Calculations on Ca2MgWO6 (P2_1/c) with hybrid DFT (HSE06) yield a static permittivity of 20.3. As measured, Ca2MgWO6 (P21/c) has a static permittivity of 18.37 (polycrystal, microwave dielectric measurement).
With r2SCANh, we obtain for Sr16Ca7AlW7SbO48 (P1) a static permittivity of 24.2.
Calculations on GaTaO4 (C2/m) with hybrid DFT (HSE06) yield a static permittivity of 13.0.
Calculations on Sr2LaTaO6 (Pc) with DFT (r2SCAN) yield a static permittivity of 28.0. Experiment gives Sr(La0.5Ta0.5)O3 (alloy, P21/c) a static permittivity of 27.1 (ceramic, at 8.4 GHz).
Calculations on SrTa2O6 (P-31m) with hybrid DFT (HSE06) yield a static permittivity of 16.3. Experimentally, SrTa2O6 (phase not stated) has a static permittivity of 110.
Calculations on ThHf2O6 (C2/c) with hybrid DFT (HSE06) yield a static permittivity of 16.8.
With hybrid DFT (HSE06), we obtain for ScAlO3 (Pnma) a static permittivity of 11.6.
With DFT (r2SCAN), we obtain for AlSF (P4_2/mmc) a static permittivity of 11.6.
Calculations on Al2HfO5 (Cmcm) with HSEsol yield a static permittivity of 33.5.
Calculations on SrCa2O3 (P-3m1) with DFT (r2SCAN) yield a static permittivity of 15.3.
With DFT (r2SCAN), we obtain for BaTa2O6 (Pbam) a static permittivity of 41.9. In experiments on BaTa2O6 (phase not stated), the static permittivity is 22 (film).
Calculations on eulytite (Bi4Si3O12) with DFT (r2SCAN) yield a static permittivity of 15.6. In the lab, it shows a static permittivity of 13.3 (ceramic, sintered at 900 °C, loss given at 15 GHz).
Calculations on NaBaHfSbO6 (P4_2/mmc) with hybrid DFT (HSE06) yield a static permittivity of 38.3.
Calculations on V3(PO4)2 (P2_1/c) with hybrid DFT (HSE06) yield a static permittivity of 5.5.
Calculations on Ca2HfGeO6 (P2_1/c) with hybrid DFT (HSE06) yield a static permittivity of 20.9.
With r2SCAN+U, we obtain for Ca3WO6 (R3) a static permittivity of 15.2. In experiments on Ca3WO6 (P21/c), the static permittivity is 15.3 (polycrystal, microwave dielectric measurement).